Within HSE06 hybrid DFT, Cd1 Mg1 P4 Sn2 (I-4, tetragonal) is found to have a calculated smallest valence-to-conduction band separation at the same k-point of 1.72 eV and a calculated band gap with SOC of 1.70 eV.

Within HSE06 hybrid DFT, ordered Cd0.5Zn0.5Se (I-42d, tetragonal) is found to have a calculated smallest valence-to-conduction band separation at the same k-point of 1.90 eV and a calculated band gap with SOC of 1.77 eV. In the lab, Cd0.5Zn0.5Se (alloy, F-43m) shows a band gap of 2.1 eV (experimental value quoted from Adachi's 2009 compilation).

Within HSE06 hybrid DFT, Hf1 O8 Sr6 (Fm-3m, cubic) is found to have a calculated smallest valence-to-conduction band separation at the same k-point of 5.14 eV, a theoretical density of 5.33 g cm⁻³ and an E_compound − E_competing phases of 11 meV per atom.

In6 Ir1 O12 (R-3, rhombohedral) was studied in HSE06 hybrid DFT, where its calculated smallest valence-to-conduction band separation at the same k-point equals 1.91 eV and its calculated band gap with SOC equals 1.70 eV.

defect chalcopyrite HgIn2Te4 was studied in HSE06 hybrid DFT, where its calculated smallest valence-to-conduction band separation at the same k-point equals 1.30 eV and its calculated band gap with SOC equals 0.99 eV. As measured, it has a band gap of 0.86 eV.

Mn1 Na4 O4 (P-1, triclinic) was studied in r2SCAN+U, where its calculated smallest valence-to-conduction band separation at the same k-point equals 1.15 eV.

K2 O3 Te1 (P-3, trigonal) was studied in HSE06 hybrid DFT, where its calculated smallest valence-to-conduction band separation at the same k-point equals 4.98 eV and its calculated band gap with SOC equals 4.75 eV.

Within HSE06 hybrid DFT, Ba1 Cu1 Gd1 Se3 (Cmcm, orthorhombic) is found to have a calculated smallest valence-to-conduction band separation at the same k-point of 2.06 eV.

InAl2As3 (Cc) was studied in HSE06 hybrid DFT, where its calculated smallest valence-to-conduction band separation at the same k-point equals 2.06 eV and its calculated band gap with SOC equals 1.95 eV.

Within HSE06 hybrid DFT, Cs1 Cu5 S3 (Pmma, orthorhombic) is found to have a calculated smallest valence-to-conduction band separation at the same k-point of 1.24 eV and a calculated band gap with SOC of 1.18 eV. In experiments on it, the band gap is 1.41 eV (UV-vis diffuse reflectance).

Cu2 O4 W1 (P-1, triclinic) was studied in HSE06 hybrid DFT, where its calculated smallest valence-to-conduction band separation at the same k-point equals 2.35 eV and its calculated band gap with SOC equals 2.29 eV. As measured, Cu2 O4 W1 (P1) has a band gap of 1.97 eV (powder, diffuse reflectance).

MgSnF6 (Fm-3m) was studied in r2SCAN0, where its calculated smallest valence-to-conduction band separation at the same k-point equals 9.21 eV and its theoretical density equals 3.56 g cm⁻³.

Within HSE06 hybrid DFT, DySbTe3 (R3m) (remark: 4f levels left out) is found to have a calculated smallest valence-to-conduction band separation at the same k-point of 1.10 eV and a calculated band gap with SOC of 0.60 eV.

Within HSE06 hybrid DFT, Ba2Ti3Nb4O18 (P21/c) is found to have a calculated smallest valence-to-conduction band separation at the same k-point of 4.48 eV, a calculated band gap with SOC of 4.39 eV, a theoretical density of 5.22 g cm⁻³ and an E_compound − E_competing phases of 4 meV per atom.

Within HSE06+D3, Na2 Pt1 S2 (Cmc21, orthorhombic) is found to have a calculated smallest valence-to-conduction band separation at the same k-point of 2.86 eV, a calculated band gap with SOC of 2.32 eV, a theoretical density of 5.44 g cm⁻³ and an E_compound − E_competing phases of -30 meV per atom.

Within HSE06 hybrid DFT, IrN2 (P21/c) is found to have a calculated smallest valence-to-conduction band separation at the same k-point of 1.75 eV and a calculated band gap with SOC of 1.11 eV.

Within HSE06 hybrid DFT, Zn2GeO4 (Pnma) is found to have a calculated smallest valence-to-conduction band separation at the same k-point of 4.04 eV and a calculated band gap with SOC of 4.04 eV. When Zn2GeO4 (R-3) is measured, the band gap is 4.68 eV. When Zn2GeO4 (willemite, R-3) is measured, the band gap is 4.6 eV.

Zn4Te3Se (Pmm2) was studied in HSE06 hybrid DFT, where its calculated smallest valence-to-conduction band separation at the same k-point equals 2.05 eV and its calculated band gap with SOC equals 1.81 eV.

O28 P8 W1 Zr3 (P1, triclinic) was studied in HSE06 hybrid DFT, where its calculated smallest valence-to-conduction band separation at the same k-point equals 1.93 eV.

Within HSE06 hybrid DFT, kesterite Ag2ZnSiS4 is found to have a calculated smallest valence-to-conduction band separation at the same k-point of 2.98 eV. As measured, Ag2ZnSiS4 (Pc) has an optical gap of 3.28 eV (at an unstated temperature, by diffuse reflectance spectroscopy).

I1 Na3 S1 (Pnma, orthorhombic) was studied in HSE06 hybrid DFT, where its calculated smallest valence-to-conduction band separation at the same k-point equals 3.56 eV.

Within HSE06 hybrid DFT, Bi2 O6 Sr1 (P-31m, trigonal) is found to have a calculated smallest valence-to-conduction band separation at the same k-point of 2.91 eV and a calculated band gap with SOC of 2.81 eV. Measurements on Bi2 O6 Sr1 (P-31m) find an optical gap of 2.0 eV (diffuse reflectance).

KAlO2 (I-42d) was studied in HSE06 hybrid DFT, where its calculated smallest valence-to-conduction band separation at the same k-point equals 5.90 eV.

Within HSE06 hybrid DFT, Hf1 O6 Zr2 (Pnnm, orthorhombic) is found to have a calculated smallest valence-to-conduction band separation at the same k-point of 5.35 eV and a calculated band gap with SOC of 5.36 eV.